First-principles data

When rhombohedral Hf2Te3 (R3m) is calculated with r²SCAN+rVV10, the average volume per atom is 29.2 Å³/atom.
When Mg12SeS22 (P3) is calculated with hybrid DFT (HSE06), the average volume per atom is 19.3 Å³/atom.
When tetragonal Ag10F4S2Sr3 (I4/mmm) is calculated with DFT (r2SCAN), the average volume per atom is 17.8 Å³/atom.
When BaLa4Ti4O15 (P-3c1) is calculated with DFT (r2SCAN), the average volume per atom is 12.4 Å³/atom.
We ran DFT (r2SCAN) on monoclinic MgN6Ti5 (C2/m) and found that its average volume per atom is 9.5 Å³/atom.
When hexagonal BaMoO3 (P63/mmc) is calculated with DFT (r2SCAN), the average volume per atom is 13.9 Å³/atom.
When HgZn4Te5 (R3m) is calculated with HSE06+D3, the average volume per atom is 28.7 Å³/atom.
When rhombohedral MgMnO8Ti3 (R3m) is calculated with r²SCAN+U, the average volume per atom is 11.6 Å³/atom.
When monoclinic Cu3F4O (C2/c) is calculated with hybrid DFT (HSE06), the average volume per atom is 11.6 Å³/atom.
When triclinic Ba6FGa2H3N6 (P-1) is calculated with SCAN, the average volume per atom is 18.3 Å³/atom.
In experiments on WO3 (P21/c), the volume is 13.24 Å³/atom (diffraction). When WO3 (P6) is calculated with DFT (r2SCAN), the average volume per atom is 14.3 Å³/atom.
When NaLi3Cu2Sn2 (I-42d) is calculated with DFT (r2SCAN), the average volume per atom is 16.5 Å³/atom.
When orthorhombic Be3Te4Zn (I212121) is calculated with DFT (r2SCAN), the average volume per atom is 24.0 Å³/atom.
We ran r²SCAN+rVV10 on monoclinic AsCd4In8P15Sn4 (Cm) and found that its average volume per atom is 25.5 Å³/atom.
When trigonal CrNa2O2 (P-3m1) is calculated with DFT (r2SCAN), the average volume per atom is 13.4 Å³/atom.
When Sr2LaO3 (I4/mmm) is calculated with r²SCAN+rVV10, the average volume per atom is 16.9 Å³/atom.
We ran r²SCAN+rVV10 on tetragonal Bi2Na3Sn (P4/mmm) and found that its average volume per atom is 27.0 Å³/atom.
When hexagonal ReTe2Zr6 (P-62m) is calculated with r²SCAN+rVV10, the average volume per atom is 21.7 Å³/atom.
When trigonal Bi4CsHf3Sb (P3m1) is calculated with DFT (r2SCAN), the average volume per atom is 33.9 Å³/atom.
We ran DFT (r2SCAN) on rhombohedral O6RbTe2 (R-3m) and found that its average volume per atom is 15.5 Å³/atom.
We ran DFT (r2SCAN) on cubic CTa3V3 (Fd-3m) and found that its average volume per atom is 14.2 Å³/atom.
When GeSe (Pnma) is measured, the volume is 22.57 Å³/atom (diffraction). When hexagonal GeSe (P63mc) is calculated with HSEsol, the average volume per atom is 31.8 Å³/atom.
When orthorhombic CoCsS3Tm (Cmcm) is calculated with r²SCAN+rVV10, the average volume per atom is 25.6 Å³/atom.
We ran DFT (r2SCAN) on chalcopyrite BCuSe2 and found that its average volume per atom is 16.9 Å³/atom.
We ran DFT (r2SCAN) on tetragonal Ag2Mg5Sb4 (P-42m) and found that its average volume per atom is 26.4 Å³/atom.
We ran DFT (r2SCAN) on tetragonal LiScSe2 (I41/amd) (treated as non-magnetic) and found that its average volume per atom is 20.5 Å³/atom.
We ran DFT (r2SCAN) on tetragonal CoFeSi2Y (I-4m2) and found that its average volume per atom is 14.7 Å³/atom.
We ran DFT (r2SCAN) on tetragonal MnTa3 (P4/mmm) and found that its average volume per atom is 16.1 Å³/atom.
We ran DFT (r2SCAN) on tetragonal F6MoTl3 (I4/m) and found that its average volume per atom is 19.1 Å³/atom.
We ran DFT (r2SCAN) on SnGeSi4 (P2/m) and found that its average volume per atom is 23.0 Å³/atom.
We ran DFT (r2SCAN) on monoclinic AlAs2MgNa (P2/m) and found that its average volume per atom is 22.5 Å³/atom.
Experiment gives O3SnSr (Pnma) a volume of 13.07 Å³/atom (diffraction). When orthorhombic O3SnSr (Pnma) is calculated with hybrid DFT (HSE06), the average volume per atom is 13.2 Å³/atom.